DFT results

| Formula | Symmetry | experiment | Functional | Result |
|---|---|---|---|---|
| NaIn2AlF6 | Fm-3m | - | PBEsol, from the elastic constants | longitudinal sound speed of a polycrystal 3.83 km/s; shear sound speed of a polycrystal 1.69 km/s; Debye temperature from the elastic constants 232 K |
| MoFe2B4 | Immm, #71 | volume = 8.47 Å³/atom (diffraction) | DFT (r2SCAN) | volume 8.4 Å³/atom |
| Cu3BeI5 | P1, #1 | - | r2SCAN+rVV10 | density 5.36 g/cm³; energy above competing phases 28 meV/atom; cohesive energy 2.93 eV/atom |
| LaCuCdAs2 | P3m1, #156 | - | r2SCAN+rVV10 | shear modulus 20 GPa; Young's modulus 54 GPa |
| CsBaBr3 | Pnma, #62 | - | DFT (r2SCAN) | volume 41.8 Å³/atom |
| Co2FeBO6 | Pnma, #62 | - | r2SCAN+U | largest atomic moment 3.86 μB; magnetisation 0.00 T; lead of parallel spins over the best other order -36 meV per magnetic atom |
| GdCo2Be3 | P6/mmm | - | DFT (r2SCAN) | calculated band gap 0.00 eV |
| strontium hydroxide bromide (Sr(OH)Br) | C2/m, #12 | - | hybrid DFT (HSE06) | calculated band gap 5.75 eV |